Simulation summary

AgBa<sub>2</sub>Sb (Fm-3m), (001) in-plane biaxial strain of -1.5% by optB88-vdW (remark: without LO-TO splitting) → highest Γ-point phonon frequency 94 cm⁻¹
ordered Ge<sub>1.5</sub>Si<sub>1.5</sub>N<sub>4</sub> (P-6) by PET-OMat-S+D3(BJ) (machine-learned potential) → lowest optical phonon frequency at Γ (imaginary shown as negative) 133.3 cm⁻¹
AgLi (Pm-3m), using the ScAg cell parameters by PBE → electronic DOS in a window of about ±0.2 eV centered on the Fermi energy 0.305 states/eV per atom, average electron speed at the Fermi level 9.017 10⁵ m/s
Ba3HfSn2S9 (Cmmm), on the lattice of Pb3HfSn2S9 by r2SCAN → mean nearest-neighbour distance 2.671 Å, average distance from the Ba site to its first coordination shell 3.460 Å
InO<sub>4</sub>V (I4<sub>1</sub>/a) by rSCAN (remark: doubtful: it includes the strain energy of another functional's geometry) → ΔE<sub>f</sub> -2.3 eV per atom
MoReS<sub>4</sub>, 2D sheet, +2% in-plane biaxial strain by PET-OMAD-S (machine-learned potential) → strain energy 8.557 meV atom⁻¹, average in-plane stress (tensile positive) 2.388 N/m
MnFe2Co4Ni5 (Pmmm) by PBE → net magnetization 1.4 μB per atom
beta-quartz O<sub>2</sub>Si by LDA → atomic volume 14 Å³/atom; vs observed: volume 13.23 Å³/atom (diffraction)
Co<sub>2</sub>F<sub>6</sub>Hg<sub>2</sub>O (I4<sub>1</sub>/amd) by PBE+U → net magnetization 0.0 μB per atom
Au<sub>2</sub>Se<sub>3</sub> (Fdd2) by SevenNet-l3i5 (machine-learned potential) → ΔE<sub>f</sub> 0.0 eV per atom
Ga2Al3P3As2 (Imm2) by rSCAN (remark: doubtful: it includes the strain energy of another functional's geometry) → ΔE<sub>f</sub> -0.6 eV per atom
L21 Au<sub>2</sub>InYb, (111) in-plane biaxial strain of +1.5% by LDA (VWN) → electronic DOS in a window of about ±0.2 eV centered on the Fermi energy 1.176 states/eV per atom, average electron speed at the Fermi level 3.346 10⁵ m/s
HfWVC3 (P-3m1), P-3m1 order with 33% unlike pairs by RPBE (remark: doubtful: it includes the strain energy of another functional's geometry) → ΔE<sub>f</sub> -0.4 eV per atom
AlBN<sub>3</sub>Sc (P3m1) by PET-OMat-S (machine-learned potential) → lowest optical phonon frequency at Γ (imaginary shown as negative) -39.45 cm⁻¹
α-Ti, uniaxial strain ε = +1% along [1-100] by r2SCAN (remark: doubtful) → average electron speed at the Fermi level 2.945 10⁵ m/s
BMgNaO<sub>3</sub> (C2/c) by PBE → lowest optical phonon frequency at Γ (imaginary shown as negative) 55.77 cm⁻¹, average high-frequency dielectric constant 2.705, orientationally averaged refractive index in the long-wavelength limit 1.645
LiZnP (F-43m), -2% biaxial strain in the (001) plane by PBE → atomic volume 15 Å³/atom; vs observed: unstrained LiZnP (F-43m): volume 16.08 Å³/atom (diffraction)
Te-I, uniaxial strain ε = +1.2% along [0001] by HSEsol → theoretical smallest valence-to-conduction band gap at the same k-point 0.484 eV; vs observed: unstrained Te (P3121): band gap 0.33 eV (0 K)
ordered Ge<sub>0.25</sub>Si<sub>0.75</sub>O<sub>2</sub> (P-4) by PBE → theoretical electronic band gap 5.1 eV
CoFeNiPt (Pmmm), (010) in-plane biaxial strain of -0.8% by revTPSS → net magnetization 1.4 μB per atom; vs observed: unstrained CoFeNiPt (alloy, Fm-3m): saturation moment per atom 1.452 μB (50 K, isothermal magnetization)
NiB (P63/mmc), +3% biaxial strain in the (0001) plane by PBE → lowest optical phonon frequency at Γ (imaginary shown as negative) 213.5 cm⁻¹
MgCd2ZnSe4 (I-4), -1.2% biaxial strain in the (001) plane by PBE → strain along the (001) plane normal 1.605 %
GaInSSe (R3m) by MACE-MPA-0+D3(BJ) (machine-learned potential) → C44 8.31 GPa
Al<sub>3</sub>AsB<sub>3</sub>N<sub>5</sub> (Amm2) by PET-OMAD-S (machine-learned potential) (remark: without LO-TO splitting) → highest Γ-point phonon frequency 1345 cm⁻¹
BC<sub>2</sub>N (Pmm2), uniaxial strain ε = +3% along [010] by LDA → atomic volume 6 Å³/atom
S<sub>2</sub>Sn, 2D sheet by LDA → ionisation energy 6.9 eV
BaGe<sub>2</sub>Rh<sub>2</sub> (I4/mmm) by r2SCAN → electronic DOS in a window of about ±0.2 eV centered on the Fermi energy 0.253 states/eV per atom
hcp Ag (P6<sub>3</sub>/mmc), (0001) in-plane biaxial strain of -0.75% by PET-OMat-S (machine-learned potential) → lowest optical phonon frequency at Γ (imaginary shown as negative) 61.87 cm⁻¹
ordered SnSe<sub>0.2</sub>Te<sub>0.8</sub> (I4/mmm) by HSE06 (remark: doubtful: the step to a band edge, which was taken from another method's bands, may not hold here) → theoretical electronic band gap 0.0 eV
SSeTi, 2D sheet by revPBE → theoretical electronic band gap 0.0 eV
Bi<sub>3</sub>GeSbSe<sub>7</sub> (P3m1) by LDA → atomic volume 26 Å³/atom
Cd<sub>2</sub>SeTe<sub>4</sub>Zn<sub>3</sub> (Imm2) by LDA → mass per unit volume 5.937 g cm⁻³, mean nearest-neighbour distance 2.612 Å, lattice parameter a 4.298 Å, unit-cell parameter b 4.315 Å, length of lattice vector c 30.47 Å, ⟨d<sub>NN</sub>⟩ (Cd site, 4-fold coordination) 2.721 Å